DFT results

Within LDA, tetragonal Sn3NiP4 in I-42m is found to have a volume of 22.4 Å³ per atom.
trigonal NiPt2Rh in P3m1 was studied in PET-OMat-S (machine-learned potential) (remark: without LO-TO splitting), where its top optical phonon equals 249 cm⁻¹.
Within PBE, LiPSe2 in C2/m is found to have a shear modulus (Hill average) of 12.36 GPa, a Young's modulus (Hill average) of 30.04 GPa, an energy relative to the Cc structure of 25.68 meV/atom, a Poisson's ratio (Hill average) of 0.216, a longitudinal speed of sound in a polycrystal of 3.032 km/s and a transverse speed of sound in a polycrystal of 1.826 km/s.
tetragonal Ni2W in I4/mmm was studied in PET-OMat-S (machine-learned potential) (remark: doubtful: the cell is unstable against strain in DFT), where its elastic constant C11 equals 225.5 GPa, its elastic constant C12 equals 304.8 GPa, its elastic constant C13 equals 191.1 GPa, its elastic constant C33 equals 414.6 GPa and its elastic constant C44 equals 119.3 GPa.
trigonal HfIn2MgO6 in P-3m1 was studied in PBEsol, where its volume equals 12.6 Å³ per atom.
tetragonal La2Na2SbCl5 in I4/mmm (2 GPa) was studied in SevenNet-l3i5+D3(BJ) (machine-learned potential), where its volume equals 31.0 Å³ per atom.
rhombohedral Al6GaN7 in R3m (10 GPa) was studied in PBEsol, where its lattice constant a equals 3.061 Å, its lattice constant c equals 52.48 Å, its density equals 3.857 g/cm³, its mean distance to the nearest neighbour equals 1.868 Å, its shortest distance from Al to its first shell of neighbours equals 1.858 Å and its longest distance from Al to its first shell of neighbours equals 1.872 Å.
orthorhombic YLaTe6 in Amm2 (ε_biax = -0.5% in the (001) plane) was studied in PBE+D3(BJ), where its longest distance from Te to its first shell of neighbours equals 3.375 Å and its strain normal to the (001) plane equals 0.285 %.
rhombohedral Co3RuGeSi3 in R3 (ε_biax = +1.5% in the (0001) plane) was studied in PBEsol, where its lattice constant a equals 6.446 Å, its lattice constant c equals 7.829 Å, its density equals 7.687 g/cm³, its mean distance to the nearest neighbour equals 2.326 Å, its shortest distance from Si to its first shell of neighbours equals 2.314 Å and its longest distance from Si to its first shell of neighbours equals 2.896 Å.
Within PBE+D3(BJ), InB3N3Sb in Pmm2 (at 2 GPa) is found to have a volume of 17.5 Å³ per atom.
trigonal CdPb2Se3 in P-3m1 was studied in MACE-MPA-0 (machine-learned potential), where its elastic constant C44 equals 22.26 GPa, its Poisson's ratio (Hill average) equals 0.333, its longitudinal speed of sound in a polycrystal equals 3.082 km/s, its transverse speed of sound in a polycrystal equals 1.543 km/s and its elastic Debye temperature equals 170.2 K.
Within PBEsol, hexagonal PtLi2 in P6_3/mmc is found to have a volume of 13.1 Å³ per atom. Measurements on PtLi2 (P6/mmm) find a volume of 13.52 Å³/atom (diffraction).
Within PET-OMAD-S (machine-learned potential), cubic TiKRbCl6 in F-43m (uniaxial [001] strain of +1%) is found to have an energy relative to the unstrained cell of 0.122 meV/atom and a uniaxial stress, positive in tension of 0.145 GPa.
Within PBE, monoclinic Nb4AsP3 in Cm is found to have a volume of 16.5 Å³ per atom.
Within PBE, TaSi2C2Sn in Imm2 is found to have a density of states within about 0.2 eV of the Fermi level of 0.400 states/eV per atom.
Within PBE, YAuO2 in P63/mmc (+3% biaxial strain in the (0001) plane) is found to have a theoretical smallest direct gap of 2.799 eV.